Crystal & Space group & Case & Functional & Result & observed \\
\hline
BeCuTl₂F₆ & Cmcm, #63 & - & r2SCAN & volumetric mass density 6.33 g cm⁻³; atomization energy per atom 4.11 eV atom⁻¹ & - \\
TaFeO₄ & P2/c, #13 & - & HSE06 & calculated min. direct gap 3.70 eV & - \\
V₆CrLiO₈ & C2/m, #12 & - & r2SCAN+U & ΔE_f -2.15 eV atom⁻¹ & - \\
KVMoF6 & P4mm & - & r2SCAN+U+rVV10 & net spin moment 0.00 μ_B/atom & - \\
Sm2Sb3Te & P4mm & - & r2SCAN & cell volume per atom 29.1 Å³ per atom & - \\
CrOF₂ & C2/c, #15 & - & r2SCAN+rVV10 & cell volume per atom 10.9 Å³ per atom & - \\
MnBe₂I₆ & Ibam, #72 & transition: Néel & r2SCAN+U+rVV10 fit to orders & Curie–Weiss temperature Θ_CW from exchange parameters fitted to magnetic orderings -438 K; magnon bandwidth W from a fit to the energies of magnetic configurations 45 meV; spin-wave velocity (total-energy mapping) 21.3 km s⁻¹ & - \\
Gd₂VO₈As & I4̄m2, #119 & - & r2SCAN & calculated bandgap 3.83 eV & - \\
Rh₂CoTe₄ & Fd3̄m, #227 & - & PBE & volumetric mass density 8.00 g cm⁻³; energy above the convex hull of competing phases 73 meV per atom; atomization energy per atom 4.02 eV atom⁻¹; Fermi-level density of states 0.61 per eV per atom & - \\
MnSb₂ & Pnnm, #58 & - & LDA & net spin moment 0.33 μ_B/atom & - \\
Cu₃RbGeAs₂ & Pnma, #62 & - & a learned potential, which relaxed it where DFT didn't & equilibrium volume predicted by a machine-learned interatomic potential 20.30 Å³ per atom; formation energy from geometry optimization with a machine learning interatomic potential alone -0.089 eV atom⁻¹; energy above hull after MLIP-only relaxation 124 meV per atom & - \\
Mn₂PN₄ & Fd3̄m, #227 & - & r2SCAN & volumetric mass density 5.40 g cm⁻³; energy above the convex hull of competing phases 64 meV per atom; atomization energy per atom 4.66 eV atom⁻¹; Fermi-level density of states 0.31 per eV per atom & - \\
Co₄N & Pm3̄m, #221 & - & r2SCAN & max. atomic moment 2.15 Bohr magnetons; μ_0M_s 1.58 T; abs((N_↑ − N_↓)/(N_↑ + N_↓)) at E_F 78 %; min(E_non-FM) − E_FM 120 meV per magnetic atom & Co4N (Pm-3m): ordered moment = 1.48 μB (film, for Co, 300 K, XMCD) \\
KGaSe2 & I4/mcm & - & PBE & cell volume per atom 27.5 Å³ per atom & - \\
TiBH & R3̄m, #166 & - & r2SCAN & ΔE_f -0.82 eV atom⁻¹ & - \\
ordered Hf₀.₅Zr₀.₅Br₂ & Pm, #6 & - & r2SCAN+rVV10 & net spin moment 0.00 μ_B/atom & - \\
PdCl₂ & Cmcm, #63 & - & r2SCAN+rVV10 & ΔE_f -0.67 eV atom⁻¹ & PdCl2 (phase not stated): formation enthalpy = -171.5 kJ/mol (298 K) \\
Au₄La₃Ge₄ & Immm, #71 & spin polarization neglected & PBE & volumetric mass density 10.04 g cm⁻³; atomization energy per atom 4.36 eV atom⁻¹; Fermi-level density of states 0.31 per eV per atom & - \\
Li₃ScO₂N₆ & C2/m, #12 & - & HSE06 & calculated bandgap 4.70 eV & - \\
Pt₂CeB & P6₂22, #180 & - & PBE & elastic shear modulus 29 GPa; E 81 GPa & - \\
LuSF & Cmcm & - & PBE & volumetric mass density 6.31 g cm⁻³; energy above the convex hull of competing phases 24 meV per atom; atomization energy per atom 5.69 eV atom⁻¹ & LuSF (hexagonal β, P63/mmc): density = 6.73 g/cm³ (X-ray density) \\
FeV₂B₂H & P4/mbm, #127 & - & r2SCAN & elastic shear modulus 195 GPa; E 467 GPa & - \\
InTl₃BaPo₃ & Fmm2, #42 & - & r2SCAN+rVV10 & volumetric mass density 8.56 g cm⁻³; energy above the convex hull of competing phases 38 meV per atom; atomization energy per atom 3.02 eV atom⁻¹ & - \\
Sc3CNCl2 & P3m1 & - & r2SCAN+rVV10 & volumetric mass density 3.45 g cm⁻³; atomization energy per atom 5.85 eV atom⁻¹ & - \\
GaNiLa & P2₁/c, #14 & - & r2SCAN & cell volume per atom 20.8 Å³ per atom & volume = 20.64 Å³/atom (diffraction) \\
TiHf₂B₆ & P6₃/mmc, #194 & - & r2SCAN & volumetric mass density 9.15 g cm⁻³; energy above the convex hull of competing phases 22 meV per atom; atomization energy per atom 7.12 eV atom⁻¹; Fermi-level density of states 0.10 per eV per atom & - \\
Co₂Cs₂O₅ & R3m, #160 & - & r2SCAN+U & cell volume per atom 21.3 Å³ per atom & - \\
Sn₂FeMgCa₂ & P4/nmm, #129 & transition: Néel & PBE linear response, mean field & mean-field Néel temperature T_N from linear-response theory 327 K & - \\
CrLi₂As₂ & I4̄2d, #122 & - & PBE & volumetric mass density 3.47 g cm⁻³; energy above the convex hull of competing phases 140 meV per atom; atomization energy per atom 2.99 eV atom⁻¹; Fermi-level density of states 0.32 per eV per atom & - \\
ordered LiMg₀.₅Zn₀.₅Sb & P4̄m2, #115 & - & r2SCAN & net spin moment 0.00 μ_B/atom & - \\
Ni₅P & Cmcm, #63 & - & PBE & cell volume per atom 11.0 Å³ per atom & - \\
Tl₂TeCl₆ & P2₁/c, #14 & - & HSE06 & calculated bandgap 3.24 eV & - \\